PBE run on austenite (iron) (remark: not the ground state) finished: average volume per atom = 10.6 Å^3/atom; vs lab value: volume = 11.89 Å³/atom (diffraction)